{"compound": "BiLi2K", "space_group": "R-3m", "method": "PBEsol", "C33 [GPa]": 17.65, "C44 [GPa]": 6.49, "Poisson's ratio from the Hill-averaged bulk and shear moduli": 0.175, "aggregate compressional wave velocity VP [km s⁻¹]": 2.907, "polycrystalline shear wave velocity [km s⁻¹]": 1.825, "θD from the mean sound velocity [K]": 195.6}
{"compound": "ZnRh2Ru", "space_group": "P4/mmm", "method": "rev-vdW-DF2", "volume [A^3/atom]": 13.6}
{"compound": "SrBa2B2O6", "space_group": "R-3m", "method": "PET-OMAD-S (machine-learned potential)", "Hill-averaged shear modulus GH [GPa]": 34.36, "VRH Young's modulus [GPa]": 90.21, "C11 [GPa]": 165.6, "C12 [GPa]": 86.15, "C13 [GPa]": 40.86, "C33 [GPa]": 99.38}
{"compound": "In3Al2GaSb6", "space_group": "P31m", "system": "-0.75% biaxial strain in the (0001) plane", "method": "SevenNet-0 (machine-learned potential)", "volume [A^3/atom]": 33.0}
{"compound": "Rb2PtC2", "space_group": "P-3m1", "system": "on the lattice of Cs2PtC2", "method": "PBEsol", "calculated bandgap [eV]": 0.92}
{"compound": "LaIr2B2", "space_group": "Fddd", "method": "r2SCAN", "e-ph coupling constant": 0.594, "electron mean free path λ (300 K) [nm]": 4.003}
{"compound": "ScCuSe2", "space_group": "P-421m", "method": "r2SCAN+D3(BJ)", "volume [A^3/atom]": 19.8}
{"compound": "Rh2LaSiAs", "space_group": "I4mm", "method": "PBEsol", "min. optical phonon freq. at Γ (imag. as negative) [cm-1]": 124.8, "phonon-limited in-plane resistivity ρab at 300 K [uOhm cm]": 48.44, "c-axis ρe-ph at 300 K [uOhm cm]": 23.27, "e-ph coupling constant": 0.476, "electron mean free path λ (300 K) [nm]": 5.412}
{"compound": "TaTiSi", "space_group": "Fmmm", "method": "r2SCAN", "formation energy per atom [eV atom⁻¹]": -0.69}
{"compound": "CuLa2", "space_group": "I4/mcm", "method": "r2SCAN", "formation energy per atom [eV atom⁻¹]": -0.05}
{"compound": "MgZn3Te4", "space_group": "P-4m2", "method": "r2SCAN", "calculated lowest direct bandgap [eV]": 1.964, "measured": "MgZn3Te4 (alloy, F-43m): band gap = 2.4 eV (UV-vis-NIR transmittance)"}
{"compound": "KRbO", "space_group": "F-43m", "method": "PBEsol", "calculated bandgap [eV]": 1.61}
{"compound": "Sc2S2Te", "space_group": "Immm", "method": "M11-L", "hole conductivity effective mass (directional harmonic mean) [m_0]": 0.369}
{"compound": "AlTe", "space_group": "R3m", "system": "at 8 GPa", "method": "r2SCANh", "calculated bandgap [eV]": 0.81}
{"compound": "Cu2P", "space_group": "Fm-3m", "method": "PET-OMat-S (machine-learned potential)", "remark": "without LO-TO splitting", "highest-frequency Γ mode without LO–TO splitting [cm-1]": 276}
{"compound": "magnesium aluminate spinel", "system": "-3% uniaxial strain parallel to [111]", "method": "r2SCAN", "volume [A^3/atom]": 9.2, "measured": "unstrained MgAl2O4 (Fd-3m): volume = 9.87 Å³/atom (diffraction)"}
{"compound": "ordered Al2Se2.5S0.5", "space_group": "P1", "method": "PBEsol", "orientationally averaged electronic relative permittivity εr,∞": 6.197, "long-wavelength refractive index n∞ averaged over polarisation directions": 2.489}
{"compound": "ReRb2CsO4", "space_group": "I-4", "system": "(001) plane strained biaxially by +0.8%", "method": "PBEsol", "remark": "without LO-TO splitting", "highest-frequency Γ mode without LO–TO splitting [cm-1]": 844}
{"compound": "AlCoTi", "space_group": "I4mm", "system": "-0.5% uniaxial strain parallel to [001]", "method": "WC", "electronic DOS in a window of about ±0.2 eV centered on the Fermi energy [states/eV per atom]": 0.963, "mean Fermi velocity ⟨vF⟩ [10⁵ m/s]": 2.220}
{"compound": "Mo2WO8", "space_group": "P-3m1", "system": "(0001) in-plane biaxial strain of +3%, no out-of-plane cell relaxation", "method": "rVV10", "electronic DOS in a window of about ±0.4 eV centered on the Fermi energy [states/eV per atom]": 0.328, "strain energy Es [meV atom⁻¹]": 16.60, "average of the two in-plane principal stresses (tension taken as positive) [GPa]": 5.389}
{"compound": "CdBaOPo", "space_group": "P6_3mc", "system": "(10-10) plane strained biaxially by +1.5%", "method": "PBEsol", "strain energy Es [meV atom⁻¹]": 2.237, "average of the two in-plane principal stresses (tension taken as positive) [GPa]": 0.831}
{"compound": "Ru2SrBGe2", "space_group": "P4/mmm", "method": "PBEsol", "cell length a [Å]": 4.155, "lattice constant c [Å]": 5.625, "density ρ [g/cm³]": 7.624, "mean nearest-neighbour (NN) spacing [Å]": 2.363}
{"compound": "GeTe (germanium telluride)", "space_group": "Cmcm", "method": "rVV10", "volume [A^3/atom]": 32.1, "measured": "GeTe (Fm-3m): volume = 27.16 Å³/atom (diffraction)"}
{"compound": "Ga3InP3Sb", "space_group": "R3m", "system": "(0001) plane strained biaxially by +0.5%", "method": "LDA", "volume [A^3/atom]": 23.1}
{"compound": "ZrSc3", "space_group": "P4/mmm", "method": "PBEsol", "min. optical phonon freq. at Γ (imag. as negative) [cm-1]": 102.5, "phonon-limited in-plane resistivity ρab at 300 K [uOhm cm]": 59.15, "c-axis ρe-ph at 300 K [uOhm cm]": 75.57, "e-ph coupling constant": 0.707, "electron mean free path λ (300 K) [nm]": 2.020}
{"compound": "RuW3NbC5", "space_group": "P3m1", "method": "rSCAN", "remark": "doubtful: it includes the strain energy of another functional's geometry", "formation energy per atom [eV atom⁻¹]": -0.10}
{"compound": "ordered Sc0.5Al0.5N", "space_group": "R3m", "system": "(0001) in-plane biaxial strain of +3%, no out-of-plane cell relaxation", "method": "r2SCAN", "strain energy Es [meV atom⁻¹]": 25.57, "average of the two in-plane principal stresses (tension taken as positive) [GPa]": 10.53}
{"compound": "ZnPtHf4", "space_group": "Cmmm", "method": "AM05", "remark": "doubtful: it includes the strain energy of another functional's geometry", "formation energy per atom [eV atom⁻¹]": -0.46}
{"compound": "Rh3Ca2P", "space_group": "R-3m", "method": "PET-OMAD-S (machine-learned potential)", "remark": "without LO-TO splitting", "highest-frequency Γ mode without LO–TO splitting [cm-1]": 298}
{"compound": "ZnCd3Mg2Se6", "space_group": "C222", "method": "r2SCAN", "volume [A^3/atom]": 26.9}
{"compound": "CrB-type scandium monosilicide", "system": "-3% uniaxial strain parallel to [010]", "method": "HSE06", "volume [A^3/atom]": 17.6}
{"compound": "ZnFe2Ti3", "space_group": "P4/mmm", "system": "at 2.5 GPa", "method": "PBEsol", "electronic DOS in a window of about ±0.2 eV centered on the Fermi energy [states/eV per atom]": 0.486}